First-principles data

Calculations on Na3AgO [Pm-3m] with HSE06@PBE yield a calculated direct gap E_g,dir of 1.383 eV. With PBE, we obtain for monoclinic sodium cobalt oxide [C2/m, no. 12] a net spin moment of 0.50 Bohr magnetons per atom. With HSE06, we obtain for HfMoZrWO8 [P2] a net spin moment of 0.17 Bohr magnetons per atom. With r²SCAN+rVV10, we obtain for PbHgO2 [Pmma] (on the lattice of PbCdO2) a DOS near E_F (about ±0.2 eV) of 0.176 states/eV per atom. With LDA, we obtain for hexagonal MoC2 [P6_222, no. 180] a theoretical density of 7.891 g/cm³, a mean nearest-neighbour distance of 2.113 Å, a unit-cell parameter a of 4.028 Å, a c-axis length of 5.390 Å and an average nearest-neighbor distance at the 14-coordinate C site of 2.378 Å. With PW91, we obtain for tetragonal Ba2ZrTiO6 [P4/mmm, no. 123] (at 8 GPa) (remark: doubtful) a directionally averaged hole effective mass (harmonic mean) of 1.182 mₑ. With MACE-MPA-0 (machine-learned potential), we obtain for tetragonal PtCoAl4 [I422, no. 97] a bulk modulus of 131 GPa. Calculations on monoclinic SrCaAl4Si4 [P2/m, no. 10] (-3% biaxial strain in the (001) plane) with RPBE (remark: doubtful) yield a DOS near E_F (about ±0.2 eV) of 0.090 states/eV per atom. With SevenNet-0 (machine-learned potential), we obtain for Sr2SnTiO6 [P4/mmm] (started as P4/mmm) a cell volume per atom of 13.1 Å³/atom. Calculations on a sheet of ordered Sn0.5Ge0.5O2 (+1.6% uniaxial strain along a shortest lattice vector) with rigid-ion Morse (force field) yield an energy difference ΔE with respect to the unstrained lattice of 3.045 meV per atom and a σ_2D (uniaxial, tensile positive) of 2.187 N/m. Calculations on PbSnS2 [Pmm2] with MACE-MPA-0 (machine-learned potential) yield a cell volume per atom of 26.6 Å³/atom. Calculations on rhombohedral potassium trithioantimonate(III) [R3c, no. 161] with PET-OMAD-S (machine-learned potential) yield an enthalpy of formation of -0.98 eV per atom. Calculations on CuZr [Cm] (+2.4% uniaxial strain along [100]) with PBEsol yield a DOS near E_F (about ±0.2 eV) of 0.989 states/eV per atom, an energy difference ΔE with respect to the unstrained lattice of 2.008 meV per atom and an applied uniaxial stress (σ > 0 for tension) of 1.658 GPa. Calculations on orthorhombic Hf3V2N5 [Immm, no. 71] with LAK yield a DOS near E_F (about ±0.2 eV) of 0.328 states/eV per atom, a spin polarization P close to the Fermi level of 45.04 % and a highest spin moment of any atom of 2.136 μ_B. Calculations on a sheet of WSSe with PBE yield an in-plane ⟨Y_2D⟩ of 84.14 N/m. With PBE, we obtain for rhombohedral SnSiO3 [R32, no. 155] a theoretical density of 5.607 g/cm³, a mean nearest-neighbour distance of 1.935 Å, a unit-cell parameter a of 5.444 Å, a c-axis length of 13.49 Å and an average nearest-neighbor distance at the 6-coordinate Sn site of 2.523 Å. Calculations on cubic caesium lead chloride with PBE yield a Hill-averaged Poisson ratio of 0.312, a polycrystalline longitudinal elastic wave velocity v_l of 2.951 km/s, a transverse elastic wave velocity in the polycrystal of 1.542 km/s and a Θ_D (elastic) of 153.3 K. As measured, CsPbCl3 (Pm-3m) has a Poisson's ratio of 0.373 (cubic perovskite, single crystal, 323 K, isotropic Hill average from single-crystal elastic constants, ultrasonic pulse), a longitudinal speed of sound of 2.594 km/s (cubic perovskite, single crystal, 323 K, isotropic Hill average from single-crystal elastic constants, ultrasonic pulse), a transverse speed of sound of 1.166 km/s (cubic perovskite, single crystal, 323 K, isotropic Hill average from single-crystal elastic constants, ultrasonic pulse) and a Debye temperature of 119 K (cubic perovskite, 323 K, from elastic constants, from Hill average velocities, pulse ultrasonic elastic constants). With PBEsol, we obtain for tetragonal CsO2 [I4/mmm] (-2.4% biaxial strain in the (001) plane) (remark: without LO-TO splitting) a highest-frequency Γ mode without LO–TO splitting of 1188 cm⁻¹. Measurements on unstrained CsO2 (I4/mmm) find a highest zone-centre phonon of 1137 cm⁻¹ (300 K, Raman). With PBEsol, we obtain for AuGaAlSb3 [Imm2] a theoretical density of 6.351 g/cm³, a mean nearest-neighbour distance of 2.648 Å, a unit-cell parameter a of 4.283 Å, a unit-cell parameter b of 4.289 Å, a c-axis length of 18.76 Å and an average nearest-neighbor distance at the 4-coordinate Au site of 2.657 Å. With LDA, we obtain for trigonal In3GaSe3S [P3m1, no. 156] (+1% biaxial strain in the (0001) plane) an energy difference ΔE with respect to the unstrained lattice of 1.427 meV per atom and a half-trace of the in-plane stress tensor (compression negative) of 0.922 GPa. With PBE, we obtain for orthorhombic CrMnO4 [Cmmm, no. 65] (+2.4% uniaxial strain along [001]) a DOS near E_F (about ±0.2 eV) of 0.286 states/eV per atom, a spin polarization P close to the Fermi level of -78.64 %, a highest spin moment of any atom of 2.517 μ_B, an energy difference ΔE with respect to the unstrained lattice of 5.717 meV per atom and an applied uniaxial stress (σ > 0 for tension) of 8.270 GPa. Calculations on trigonal MnPdTe2 [P-3m1, no. 164] (-1.5% uniaxial strain along [0001], other dimensions held) with PBEsol yield a DOS near E_F (about ±0.2 eV) of 0.554 states/eV per atom, a spin polarization P close to the Fermi level of 6.54 %, a highest spin moment of any atom of 3.450 μ_B, an energy difference ΔE with respect to the unstrained lattice of 1.937 meV per atom and an applied uniaxial stress (σ > 0 for tension) of -1.875 GPa. With LDA, we obtain for rhombohedral nickelous oxide [R-3m, no. 166] a cell volume per atom of 8.4 Å³/atom. In the lab, NiO (Fm-3m) shows a volume of 9.08 Å³/atom (diffraction). With PBE, we obtain for orthorhombic LaCr2P2 [Pmmn, no. 59] a highest spin moment of any atom of 3.110 μ_B. Calculations on SnO2 [P3221] with SevenNet-l3i5 (machine-learned potential) yield a shear modulus (VRH average) of 6.94 GPa, an aggregate Young's modulus Y (VRH) of 18.10 GPa, an elastic stiffness constant C11 of 22.04 GPa, an elastic stiffness constant C12 of 10.86 GPa, an elastic stiffness constant C13 of 8.98 GPa and an elastic stiffness constant C33 of 39.05 GPa. Measurements on SnO2 (P42/mnm) find a Young's modulus of 263 GPa (298 K). Measurements on SnO2 (rutile, P42/mnm) find a shear modulus of 101.8 GPa. With PBEsol, we obtain for CaCu5 [P6/mmm] (-0.5% biaxial strain in the (11-20) plane) (remark: doubtful) a strain perpendicular to the (11-20) plane of 0.612 %. Calculations on BaSb2 [P6/mmm] with PW91 yield a cell volume per atom of 36.8 Å³/atom. Experiment gives BaSb2 (P21/m) a volume of 34.73 Å³/atom (293 K, diffraction). With PBEsol, we obtain for orthorhombic HfZrMo2Si2 [Pmc2_1, no. 26] (-0.8% biaxial strain in the (001) plane) a DOS near E_F (about ±0.4 eV) of 0.457 states/eV per atom, an energy difference ΔE with respect to the unstrained lattice of 2.333 meV per atom and a half-trace of the in-plane stress tensor (compression negative) of -2.765 GPa. With PBE, we obtain for orthorhombic TiNbO4 [Cmmm, no. 65] a DOS near E_F (about ±0.2 eV) of 0.601 states/eV per atom. With PBE, we obtain for trigonal Zn3CTe [P3m1, no. 156] a calculated E_gap of 0.00 eV. Calculations on TiOF [R-3m] (-0.5% biaxial strain in the (0001) plane) with PBEsol yield a DOS near E_F (about ±0.2 eV) of 0.723 states/eV per atom, a spin polarization P close to the Fermi level of 95.86 %, a highest spin moment of any atom of 0.905 μ_B, an energy difference ΔE with respect to the unstrained lattice of 0.415 meV per atom and a half-trace of the in-plane stress tensor (compression negative) of -1.112 GPa. With HSE06@PBE, we obtain for β-bismuth(I) iodide a calculated E_gap of 1.18 eV. As measured, it has a band gap of 0.09 eV (ARPES).